Simulation summary

rhombohedral ZrSi2N4 [R3m], (0001) biaxial strain, ε_∥ = +3.6%, ε_⊥ = 0 by HSE06@PBE => theoretical E_g (direct) 3.156 eV
Mg3As2 [Pn-3m], on the lattice of Mg3P2 by GGA-PBE => theoretical E_g (direct) 0.999 eV [lab value: unstrained Mg3As2 (cubic, Ia-3): band gap 2.6 eV]
In6Ga2Se5S3 [Pm], -2.4% biaxial strain in the (001) plane by LDA => theoretical E_g (direct) 0.958 eV
ZrGe2S2O4 [P1] by SCAN => theoretical E_g (direct) 2.955 eV
rhombohedral ordered Ga0.75Al0.25Sb [R3m], +2% uniaxial deformation along [0001] by r2SCAN+D3(BJ) => theoretical E_g (direct) 0.539 eV
trigonal ScB2N3 [P3m1] by HSE06 => theoretical E_g (direct) 2.527 eV
vacancy-ordered double perovskite cesium platinum iodide by LDA => theoretical E_g (direct) 0.429 eV [lab value: optical gap 1.3 eV (powder, UV-vis-NIR with integrating sphere)]
monoclinic In2Al2BAs5 [Cm], -3% (001) biaxial strain by GGA-PBEsol => theoretical E_g (direct) 0.363 eV
Al2AsP [R3m] by PBE+D3(BJ) => theoretical E_g (direct) 2.228 eV
trigonal PbMgSe2 [P3m1] by GGA-PBE => theoretical E_g (direct) 1.701 eV
orthorhombic Ta2O5 (tantala) [Cmmm] by HSE06@PBE => theoretical E_g (direct) 4.548 eV [lab value: Ta2O5 (Amm2): band gap 4.0 eV (powder, diffuse reflectance)]
Al4NPAs2 [Cm] by GGA-PBEsol => theoretical E_g (direct) 0.154 eV
trigonal GaB2N2P [P3m1], using the AlB2N2P cell parameters by LDA => theoretical E_g (direct) 1.396 eV
θ-aluminum oxide by GGA-PBE => theoretical E_g (direct) 4.711 eV [lab value: Al2O3 (α, R-3c): band gap 8.8 eV (direct)]
BiSbSe3 [R3m] by r2SCAN0 (remark: doubtful: the step to a band edge, which was taken from another method's bands, may not hold here) => theoretical E_g (direct) 0.839 eV
trigonal Y3Sc2BN6 [P3m1] by HSE06 => theoretical E_g (direct) 1.907 eV
hexagonal ordered MoS0.5Se1.5 [P-6m2], -0.5% (0001) biaxial strain by PBE+D3(BJ) => theoretical E_g (direct) 0.980 eV
orthorhombic AlB5N6 [Amm2] by HSE06@PBE => theoretical E_g (direct) 4.446 eV
orthorhombic MgAgPO4 [Cmcm] by HSE06@PBE => theoretical E_g (direct) 4.637 eV
4H-silicon carbide [P63mc], +1.5% (0001) biaxial strain by HSE06@PBE => theoretical E_g (direct) 4.400 eV [lab value: unstrained SiC (cubic, F-43m): smallest direct gap 6.0 eV (300 K)]
tetragonal BaAl2ZrO6 [P4/mmm], at 5 GPa by GGA-PBEsol => theoretical E_g (direct) 2.111 eV
monoclinic ordered CuIn0.5Al0.5O2 [P2/m] by HSE06 => theoretical E_g (direct) 2.475 eV
orthorhombic ZrSi3O8 [Cmmm] by GGA-PBEsol (remark: doubtful) => theoretical E_g (direct) 2.893 eV
InGaO3 II, at 6 GPa by HSE06@PBE => theoretical E_g (direct) 3.654 eV [lab value: InGaO3 (β-Ga2O3 type, C2/m) at ambient pressure: band gap 3.3 eV (approximate)]